Computed values

RbKDy$_2$S$_4$ [C2/m] (under biaxial strain of -3% in the (001) plane, other dimensions fixed) was studied in PBE, where its computed bandgap energy equals 0.00 eV.
spinel Zr$_3$N$_4$ was studied in GLLB-SC, where its computed bandgap energy equals 2.08 eV. In the lab, Zr3N4 (phase not stated) shows a band gap of 2.2 eV (approximate value).
Within LDA, VFe$_3$N [P4/mmm] (biaxial ε$_∥$ = -0.5%, (110) plane) is found to have a computed bandgap energy of 0.00 eV.
Within BLYP, MgZn2O3 [P3m1] (P3m1 order with 17% unlike pairs) is found to have a computed bandgap energy of 1.40 eV. Measurements on MgZn2O3 (alloy, P63mc) find a band gap of 3.99 eV (film, optical transmission).
SiSe$_2$ [P6$_2$22] was studied in PBE, where its computed bandgap energy equals 0.79 eV. In the lab, SiSe2 (phase not stated) shows a band gap of 2.4 eV.
Within PBEsol, TlPb$_3$ [Fm$\bar{3}$m] is found to have a computed bandgap energy of 0.00 eV.
Cd$_2$Zn$_2$S$_3$Se [P3m1] (in the unit cell of Mg$_2$Zn$_2$S$_3$Se) was studied in PBE+D3(BJ), where its computed bandgap energy equals 0.80 eV.
Ca4Nb2O9 [P-3m1] (on the lattice of Sr4Nb2O9) was studied in PBE, where its computed bandgap energy equals 3.00 eV.
MoWSe$_4$ [P$\bar{6}$m2] was studied in LDA, where its computed bandgap energy equals 0.77 eV. In experiments on Mo0.5W0.5Se2 (monolayer, P63/mmc), the optical gap is 1.57 eV (monolayer, 300 K, photoluminescence).
WMo$_3$S$_6$Se$_2$ [Pm] (uniaxially strained by +0.5% along [010]) was studied in LDA, where its computed bandgap energy equals 0.80 eV.
WVSi2 [Pmc21] was studied in PBEsol, where its computed bandgap energy equals 0.00 eV.
Within LDA, PdNi$_3$Ge$_4$ [Pm] (biaxial ε$_∥$ = -0.8%, (010) plane) is found to have a computed bandgap energy of 0.00 eV.
Within PBE, 4H hexagonal Ag (shear strain of +2.25% between the [1$\bar{1}$00] and [0001] directions) is found to have a computed bandgap energy of 0.00 eV. When unstrained Ag (phase not stated) is measured, the band gap is 0 eV (a metal, no gap).
PbWSe4 [I41/a] was studied in PBEsol, where its computed bandgap energy equals 0.26 eV.
WMoS$_2$Se$_2$ [P3m1] (biaxial ε$_∥$ = -1%, (0001) plane) was studied in HSE06@PBE, where its computed bandgap energy equals 1.19 eV. In the lab, WMoS2Se2 (alloy, P63/mmc) shows an optical gap of 1.74 eV (nanostructure, UV-Vis absorbance).
Li$_2$BaSrF$_6$ [P4/mmm] was studied in PBE0@PBE, where its computed bandgap energy equals 9.79 eV.
Fe$_2$CoPt$_2$Ru$_3$ [Pmm2] (in the unit cell of Fe$_2$CoPt$_2$Ni$_3$) was studied in PBEsol, where its computed bandgap energy equals 0.00 eV.
cubic LaAlO3 [Pm-3m] (-1.6% uniaxial strain along [111]) was studied in HSE06@PBE, where its computed bandgap energy equals 5.13 eV. As measured, unstrained LaAlO3 (amorphous) has a band gap of 5.6 eV.
Within PBEsol+SOC, Ga [R-3m] is found to have a computed bandgap energy of 0.00 eV. In experiments on Ga (phase not stated), the band gap is 0 eV (a metal, no gap).
Within r²SCAN, InBAl$_2$N$_4$ [P3m1] is found to have a computed bandgap energy of 1.51 eV.
Within PBEsol, a sheet of MoS2 is found to have a computed bandgap energy of 1.79 eV.
Within HSE06, CdZnSSe [R3m] is found to have a computed bandgap energy of 1.72 eV. In experiments on Cd0.5Zn0.5S0.5Se0.5 (wurtzite, P63mc), the band gap is 2.45 eV (film, 300 K, optical transmission).
Within r²SCAN, ReB$_4$ [Immm] (biaxial ε$_∥$ = +2.25%, (010) plane) is found to have a computed bandgap energy of 0.00 eV.
Ga$_3$P$_2$As [P3m1] was studied in HSE06@PBE, where its computed bandgap energy equals 2.04 eV.